Simulation summary

| crystal | symmetry | system | functional | remark | result | lab value |
|---|---|---|---|---|---|---|
| monoclinic Ta2NbGeSi5 | C2 | - | PBEsol | - | lowest zone-center optical phonon frequency (negative if imaginary) 108.8 cm^-1; dimensionless electron–phonon coupling λ_el-ph 0.408; electron mean free path (EMFP) at 300 K 6.803 nm | - |
| trigonal LaSc2NO2 | P-3m1 | - | LDA | - | electronic density of states near the Fermi level (within about 0.2 eV) 0.232 states/eV per atom | - |
| cubic GdCu2In | Fm-3m | - | HSE12s | - | calculated energy band gap 0.00 eV | - |
| rhombohedral InAgSeTe | R-3m | - | r²SCAN | - | volume per atom 27.0 Å³ per atom | - |
| rhombohedral CsRbHCl | R3m | under biaxial strain of -0.8% in the (0001) plane | PBEsol | without LO-TO splitting | maximum zone-center phonon frequency (no LO-TO splitting) 558 cm^-1 | - |
| CaY3Pt4Cd2 | C2 | - | PET-OMAD-S (machine-learned potential) | - | volume per atom 21.2 Å³ per atom | - |
| Mo3Rh2Cu3 | Amm2 | - | LDA | doubtful: it includes the strain energy of another functional's geometry | enthalpy of formation 0.18 eV/atom | - |
| MgYAu2Cd2 | P-3m1 | - | LDA | - | lowest zone-center optical phonon frequency (negative if imaginary) 50.00 cm^-1 | - |
| tetragonal WMo8 | I4/mmm | - | EAM (force field) | - | lowest zone-center optical phonon frequency (negative if imaginary) 120.2 cm^-1 | - |
| CsRbTl2Hg2S4 | P2 | +1% biaxial strain in the (001) plane, other dimensions held | PET-OMat-S (machine-learned potential) | - | strain energy 0.345 meV atom⁻¹; average in-plane stress (tensile positive) 0.137 GPa | - |
| cinnabar (HgS) | P3221 | - | rev-vdW-DF2 | - | volume per atom 24.3 Å³ per atom | volume = 23.55 Å³/atom (diffraction) |
| cubic RbTaF6 | Fm-3m | - | HSE06 | - | calculated energy band gap 8.72 eV | - |